## Zn4Cd3O7 (R3m, No. 160)
mBEEF results
computed band gap: 0.42 eV

## Zn4Se3Te (Pmm2, No. 25), [100], [001] shear strain component = +1.8%
r2SCAN+rVV10 results
computed band gap: 1.58 eV

## ZrSc4Zn (P4/mmm, No. 123)
GGA-PBEsol results
computed band gap: 0.00 eV

## Zn3S2Te (P6_3mc, No. 186)
PBEsol+D3(BJ) results
computed band gap: 0.35 eV

## C54 Al2Ru
r²SCAN results
computed band gap: 0.17 eV
experimental value: band gap = 0.3 eV (polycrystal, 95% dense, Arrhenius fit of resistivity above 500 K)

## Mg2KCsSb2 (P4mm, No. 99)
HSE results
computed band gap: 1.63 eV

## KRbS5 (Cm, No. 8)
LC-ωPBE results
computed band gap: 7.77 eV

## L11 CuPt (R-3m, No. 166), +3% biaxial strain parallel to (11-20)
HSE results
computed band gap: 0.00 eV

## ZnMg3O4 (Imm2, No. 44)
RS-DDH results
computed band gap: 5.36 eV

## AlGa3PAs3 (R3m, No. 160), under 4 GPa pressure
B3PW91 results
computed band gap: 2.46 eV

## AlGa2InO6 (P1, No. 1)
PBE0 results
computed band gap: 4.89 eV

## S (sulfur) (Cmcm, No. 63)
BEEF-vdW results
computed band gap: 1.35 eV
experimental value: S (Fddd): band gap = 2.6 eV (300 K)